DFT results

L10 PdCd by PET-OMat-S (machine-learned potential) -> volume 17.6 Å³/atom [observed: volume 16.64 Å³/atom (diffraction)]
Al2S2Se (C2/m), atomically thin sheet, 4 layers by DFT (LDA) -> hole mass (harmonic mean over directions) 0.407 m_e
Mg4Ag3Ga (P4/mmm), Zn-on-Ag substitution (Zn_Ag) (site 2 of 2), 1 in 12 by DFT-PBEsol (remark: doubtful) -> substitution energy 0.52 eV
ScAgZn2 (F-43m) by DFT (LDA) (remark: doubtful: it includes the strain energy of another functional's geometry) -> formation energy -0.29 eV/atom
Zr6NO2 (Pnnm) by DFT-r2SCAN -> density of states within about 0.4 eV of the Fermi level 0.531 states/eV per atom
Mg2YCu2Ge2 (R-3m), Sn substituting for Ge, 1 in 8 by DFT-PBEsol -> substitution energy 0.47 eV
CaZnSn (P63mc), In-on-Sn substitution (In_Sn), 1 in 8 by r²SCAN+SOC -> density of states within about 0.4 eV of the Fermi level 0.145 states/eV per atom
NbW (P4/nmm), (100)-oriented surface, 11.3 Å film by MS1 -> work function 4.53 eV
TaSn2 (P3212), Pb-on-Sn substitution (Pb_Sn), 1 in 18 by DFT-r2SCAN -> lattice constant a 5.383 Å, lattice constant c 7.420 Å, mean distance from the doped site to its 10 nearest neighbours 3.064 Å, change in volume per atom 0.674 %
Hf6AlN (R-3), (11-20)-oriented surface, 4.1 Å film by DFT-r2SCAN -> surface energy 2.14 J/m2
FeNiPt5 (Imm2) by EAM (force field) -> shear modulus (Hill average) 67.90 GPa, Young's modulus (Hill average) 187.3 GPa, highest zone-centre vibration of the computed cell 212.8 cm⁻¹, energy of mixing from FeNi6 and FePt6 in the Immm structure -97.11 meV/atom, Poisson's ratio (Hill average) 0.379, longitudinal speed of sound in a polycrystal 4.303 km/s
BaGa3Al4 (P4/mmm), Ca substituting for Ba, 1 in 4 by DFT-r2SCAN -> density of states within about 0.4 eV of the Fermi level 0.240 states/eV per atom